monoclinic CdLi2GeS3Se (Cm) was studied in PBEsol, where its static permittivity equals 8.

Within r2SCAN, Nb6Zn7 (R-3m) is found to have a density of 8.399 g/cm³, a mean distance to the nearest neighbour of 2.594 Å, a lattice constant a of 5.050 Å, a lattice constant c of 27.27 Å and a mean distance from the Zn site to its first shell of neighbours of 2.727 Å.

triclinic C3H10Cl2N2O4 (P-1) was studied in TASK (remark: doubtful), where its mean electron mass equals 4.60 electron masses.

cubic In6Sr4O12S (I-43m) was studied in SevenNet-l3i5 (machine-learned potential), where its energy of formation equals -1.9 eV per atom.

Within evGW@r2SCAN, cubic copper niobium sulfide (P-43m) (on the lattice of Cu3VS4) (remark: doubtful: the step to a band edge, which was taken from another method's bands, may not hold here) is found to have a computed smallest direct gap of 3.014 eV.

Within vdW-DF3-opt1, Ba2Pd3P3 (Immm) (remark: doubtful: it includes the strain energy of another functional's geometry) is found to have an energy of formation of -0.9 eV per atom.

Within PBEsol, wurtzite GaP (P63mc) (+3% shear strain between [1-100] and [0001]) is found to have a computed smallest direct gap of 1.260 eV. As measured, GaP (P63mc) has a band gap of 2.19 eV (nanostructure, film, 10 K, photoluminescence excitation).

Within r2SCAN50, stannite HgCu2SiTe4 (+1% uniaxial strain along [100]) is found to have a computed smallest direct gap of 2.945 eV.

Within PET-OMAD-S (machine-learned potential), orthorhombic Ru2Ba2AsPF2 (Imma) (+4.5% shear strain between [100] and [001]) is found to have an energy relative to the unstrained cell of 4.879 meV/atom and a shear stress of 1.776 GPa.

Within r2SCAN, monoclinic PtCs4O4 (C2/m) (+3% biaxial strain in the (001) plane) is found to have a longest distance from O to its first shell of neighbours of 1.952 Å and a strain normal to the (001) plane of -1.871 %.

monoclinic Ni2Rh3Mo5 (Cm) (at 10 GPa) was studied in HSE12s, where its volume equals 13 Å³ per atom.

Within mBJ, θ-Al2O3 (C2/m) (+2.4% uniaxial strain along [100]) is found to have a mean electron mass of 0.43 electron masses.

anti-CdCl2-type Cs2O (R-3m) (+3% biaxial strain in the (0001) plane, other dimensions held) was studied in PBEsol, where its energy relative to the unstrained cell equals 4.699 meV/atom and its mean in-plane stress, positive in tension equals 0.782 GPa.

Within rVV10, triclinic C16H8N2 (P-1) (at 4 GPa) is found to have a mean electron mass of 1.44 electron masses.

Within GFN1-xTB (tight binding), trigonal Pt3Ti2S3Se7 (P3m1) (+1.8% shear strain between [11-20] and [1-100]) is found to have a density of states within about 0.4 eV of the Fermi level of 0.855 states/eV per atom.

Within rev-vdW-DF2, tetragonal CuPt6Sb (I4/mmm) is found to have a density of states within about 0.4 eV of the Fermi level of 0.754 states/eV per atom.

ZnWN2 (P63/mmc) was studied in PBEsol, where its energy of formation equals -0.4 eV per atom.

Within HSE06, Cr3B4 (Immm) is found to have a density of states within about 0.2 eV of the Fermi level of 0.363 states/eV per atom.

tetragonal MgRb2GeS4 (I-42m) was studied in HSE06, where its computed smallest direct gap equals 4.174 eV and its hole mass (harmonic mean over directions) equals 0.860 m_e.

trigonal Hf10Si6C (P-31m) was studied in PET-MAD-S 1.6 (machine-learned potential), where its bulk modulus equals 135 GPa.

rhombohedral manganese monoselenide (R-3m) was studied in r2SCAN+rVV10, where its hole mass (harmonic mean over directions) equals 0.295 m_e and its largest spin moment on one atom equals 4.347 μB.

orthorhombic ordered Ti2MnRh2AuAl1.5Ga0.5 (Fmm2) (-3% uniaxial strain along [010]) was studied in r2SCAN, where its lattice constant a equals 8.482 Å, its lattice constant b equals 8.238 Å, its lattice constant c equals 12.87 Å, its density equals 9.291 g/cm³, its mean distance to the nearest neighbour equals 2.561 Å and its shortest distance from Al to its first shell of neighbours equals 2.556 Å.

Within r2SCAN, tetragonal ordered Nb0.75Ta0.25Co (P4/mmm) is found to have a net moment of 0.9 μB per atom.

Within PBEsol, tetragonal NiFe2W (P4/mmm) (-1.6% biaxial strain in the (001) plane) is found to have a density of states within about 0.2 eV of the Fermi level of 0.789 states/eV per atom, a mean Fermi velocity of 2.738 10⁵ m/s, a spin polarisation near the Fermi level of -35.55 %, a largest spin moment on one atom of 1.015 μB, a magnetocrystalline anisotropy (positive for an easy axis) of 0.109 meV/atom and a magnetocrystalline anisotropy per volume (positive for an easy axis) of 1.552 MJ/m³.

Within mBJ, monoclinic Mg3CaGe8O20 (Pm) (remark: doubtful) is found to have a hole mass (harmonic mean over directions) of 3.106 m_e.

Within PBEsol, rhombohedral PdPt2Ca3Sr (R-3m) (R-3m order with 50% unlike pairs) is found to have a density of states within about 0.4 eV of the Fermi level of 0.314 states/eV per atom and an energy relative to the R3m order with 50% unlike pairs of 0.243 meV/atom.

SrCaV2O7 (C2) was studied in PBEsol, where its static permittivity equals 9.

trigonal ordered Cd0.75Zn0.25S0.25Se0.75 (P3m1) (+1.5% uniaxial strain along [1-100]) was studied in r2SCAN, where its volume equals 27 Å³ per atom.

NiAg8 (I4/mmm) (+4.5% shear strain between [001] and [100]) was studied in r2SCAN, where its mean distance to the nearest neighbour equals 2.776 Å, its shortest distance from Ni to its first shell of neighbours equals 2.765 Å and its longest distance from Ni to its first shell of neighbours equals 2.855 Å.

Pd8Ag (I4/mmm) (+1.2% biaxial strain in the (001) plane) was studied in PBEsol, where its volume equals 15 Å³ per atom.

Within SevenNet-l3i5 (machine-learned potential), trigonal MgCd5S3Se3 (P3m1) is found to have a lowest optical phonon at the zone centre (negative if imaginary) of 23.51 cm⁻¹.

Within r2SCAN, triclinic Ti10ON (P-1) (+2% uniaxial strain along [001]) is found to have a lattice constant a of 5.071 Å, a lattice constant b of 5.563 Å, a lattice constant c of 7.727 Å, a density of 4.670 g/cm³, a mean distance to the nearest neighbour of 2.068 Å and a shortest distance from Ti to its first shell of neighbours of 2.055 Å.